Calculated properties

Ge4 Ni3 Ti1 Y2 (space group P-4m2, no. 115), Pd replacing Ni (8-fold site), on 1 of 12 sublattice sites by DFT (LDA) (remark: doubtful: it includes the strain energy of another functional's geometry) => ΔE_sub -0.64 eV
Hf1 Nb2 P1 (space group Cmcm, no. 63), Mo replacing Hf, on 1 of 6 sublattice sites by vdW-DF2 (remark: doubtful: it includes the strain energy of another functional's geometry) => ΔE_sub 1.34 eV
In1 Pt2 Ti2(100) surface (space group P4/mbm, no. 127), film 7.4 angstroms in thickness by vdW-DF-C09 (remark: doubtful: it includes the strain energy of another functional's geometry) => surface energy 2.31 J m-2
Al6 In1 Sb7 (space group R3m, no. 160), Si replacing Sb (site 2 of 7), 14.3% Si substitution by DFT (r2SCAN) => a-axis length 4.358 Å, cell parameter along the c axis 74.70 Å, average bond length at the dopant site (4 nearest neighbors) 2.544 Å, volume change per atom -3.249 %
Nb1 Sn1 Y1 (space group P4/nmm, no. 129) by MACE-MPA-0 (machine-learned potential) => lowest optical-branch frequency at the BZ center (negative for an imaginary mode) 74.90 cm-1
Ir1 Zn1 Zr2 (space group P21/m, no. 11) by DFT (r2SCAN) => formation energy from the elements -0.71 eV atom⁻¹
Br2 Cu1 Li4 N1 (space group Immm, no. 71), S replacing Br, on 1 of 10 sublattice sites by DFT-PBEsol => total spin magnetic moment of the cell 1 μ_B, largest local magnetic moment (spin contribution) 0.113 μ_B
AuSn2 (space group C2/c), (001) surface, 6.4 Å film by r2SCAN+SOC => work function Φ 4.42 eV
Ag2ClBr (space group Fmm2), (100) surface, 11.2 Å film by hybrid DFT (HSE06) => surface energy 0.08 J m-2
Ga3 Ge2 O14 Sr3 Ta1 (space group P321, no. 150), neutral missing Sr atom, simulation box of 46 atoms by hybrid DFT (HSE06) => calculated max. energy gap near EF 3.804 eV, calculated energy of the lowest unoccupied state relative to the highest occupied state 1.138 eV, total spin magnetic moment of the cell 2 μ_B, largest local magnetic moment (spin contribution) 0.491 μ_B
Ca4 Pd5 Zr1, (110)-oriented film, ~10 Å thick ({110} of the parent cubic lattice) by hybrid DFT (HSE06) (remark: doubtful: this k-mesh is coarse for a metal) => work function Φ 3.07 eV
As2 O8 Sr1 Zr1 (space group C2/m, no. 12) by DFT-PBEsol => calculated max. energy gap near EF 3.445 eV, calculated energy of the lowest unoccupied state relative to the highest occupied state 3.445 eV
Cd2 Hg1 Mg3 S6 (space group Cm, no. 8), neutral missing S atom (site 2 of 6), 36-atom host supercell, chemical potentials taken from the elemental phases by DFT (r2SCAN) => formation energy E_f 2.42 eV
Gd1 Pd2 Si1(100) surface (space group Pnma, no. 62), film 3.7 angstroms in thickness by PBEsol+DMFT => maximum long-time d-shell magnetic moment in the paramagnetic phase 0.021 μ_B, maximum instantaneous local moment of a d shell 0.759 μ_B, ratio of the quasiparticle effective mass to the band mass 1.007
Au1 Cu1 Ni3 Sn2(010) surface (space group Cm, no. 8), film 5.9 angstroms in thickness by DFT-PBEsol => surface energy 1.26 J m-2
ordered Hf0.5Zr0.5S2, neutral missing Zr atom in a sheet, simulation box of 24 atoms by hybrid DFT (HSE06) => calculated max. energy gap near EF 2.050 eV, calculated energy of the lowest unoccupied state relative to the highest occupied state 2.050 eV
Mn2Fe4Co (space group R3m) by DFT (r2SCAN) => a-axis length 2.636 Å, cell parameter along the c axis 44.12 Å, theoretical density 7.359 g cm⁻³, avg. NN distance rNN 2.557 Å, shortest interatomic distance 2.466 Å
Al5 Nb1 Ni1 Ru5 (space group I-4m2, no. 119), neutral missing Al atom (site 3 of 3), 24-atom host supercell, chemical potentials taken from the elemental phases by DFT (r2SCAN) => formation energy E_f 4.35 eV
Ta4MoCr (space group P4/mmm) by HSE03 => density of electronic states g(E) within roughly 0.2 eV on either side of the Fermi level 0.922 states/eV per atom
Cr4 Mo2 V1 (space group C2/m, no. 12) by DFT-PBEsol => mean atomic volume 12.6 Å³/atom
Fe1 Ge1 K2 Te4 (space group I-42m, no. 121), Ag replacing Fe, on 1 of 4 sublattice sites by rVV10 => total spin magnetic moment of the cell 13 μ_B, largest local magnetic moment (spin contribution) 3.294 μ_B
Au2 Nb1 Zn3(101) surface (space group P4/mmm, no. 123), film 8.3 angstroms in thickness by DFT (r2SCAN) (remark: doubtful) => density of electronic states g(E) within roughly 0.2 eV on either side of the Fermi level 0.468 states/eV per atom
Co1 Ni5 Rh4(110) surface (space group C2/m, no. 12), film 10.5 angstroms in thickness by hybrid DFT (HSE06) (remark: doubtful: the run may have ended in a false, metastable or unconverged electronic or spin state) => density of electronic states g(E) within roughly 0.2 eV on either side of the Fermi level 0.348 states/eV per atom, spin polarization around the Fermi energy -34.96 %
SmRh3C (space group R-3m) by DFT (r2SCAN) => density of electronic states g(E) within roughly 0.4 eV on either side of the Fermi level 1.121 states/eV per atom, spin polarization around the Fermi energy 73.03 %, largest local magnetic moment (spin contribution) 5.328 μ_B
Al1 Ga2 Ni3(11-20) surface (space group P-3m1, no. 164), film 8.1 angstroms in thickness by hybrid DFT (HSE06) => density of electronic states g(E) within roughly 0.2 eV on either side of the Fermi level 0.337 states/eV per atom
As2 Co1 O6 (space group P-31m, no. 162) by hybrid DFT (HSE06) (remark: not the ground state) => a-axis length 4.773 Å, cell parameter along the c axis 4.519 Å, theoretical density 5.677 g cm⁻³, avg. NN distance rNN 1.858 Å, shortest interatomic distance 1.822 Å; vs experimental value: a = 4.777, c = 4.497 Å (neutron powder diffraction)
Au1 Ca1 Ga1 In1(100) surface (space group C2/m, no. 12), film 15.6 angstroms in thickness by DFT-PBEsol => density of electronic states g(E) within roughly 0.2 eV on either side of the Fermi level 0.352 states/eV per atom
Ge1 Ti5(100) surface (space group Cmmm, no. 65), film 3.9 angstroms in thickness by r2SCAN+SOC (remark: doubtful: it includes the strain energy of another functional's geometry) => surface energy 1.76 J m-2
La2 P1 Pd6, (0001)-oriented film, ~11 Å thick, indexed on the ordered crystal's axes, outermost Pd replaced by Cu by DFT-PBEsol => avg. NN distance rNN 2.534 Å, geometric thickness (center to center of the outermost atoms) 8.798 Å, first-neighbor distance from a substitutional site to the film's host atoms 2.312 Å
NiAs-type NbS(11-20) surface (space group P63/mmc, no. 194), film 9.8 angstroms in thickness by hybrid DFT (HSE06) => work function Φ 3.92 eV
Nb1 Pd2 Si2 W1(010) surface (space group P21/m, no. 11), film 3.7 angstroms in thickness by hybrid DFT (HSE06) => work function Φ 4.72 eV
Cu1 F6 Y1 (space group R-3, no. 148), Cd replacing Cu, on 1 of 4 sublattice sites by PBEsol+DMFT => maximum long-time d-shell magnetic moment in the paramagnetic phase 1.767 μ_B, maximum instantaneous local moment of a d shell 1.820 μ_B